Task: estimate the PBEsol result for monoclinic Cd2MnTe3 (space group No. 8).
Answer: me* 0.14 m₀

Task: estimate the PW91+SOC result for rock salt RbBr (external pressure of 2 GPa).
Answer: me* 0.36 m₀

Q: What does LDA give for hexagonal InGaO3 (space group No. 194)?
A: The me* is 0.21 m₀.

Q: What does r²SCAN give for defect chalcopyrite CdGa2Se4?
A: The me* is 0.17 m₀.
In the lab, it shows an electron mass of 0.14 m_e (single crystal, 13 K, analysis of measured exciton spectra).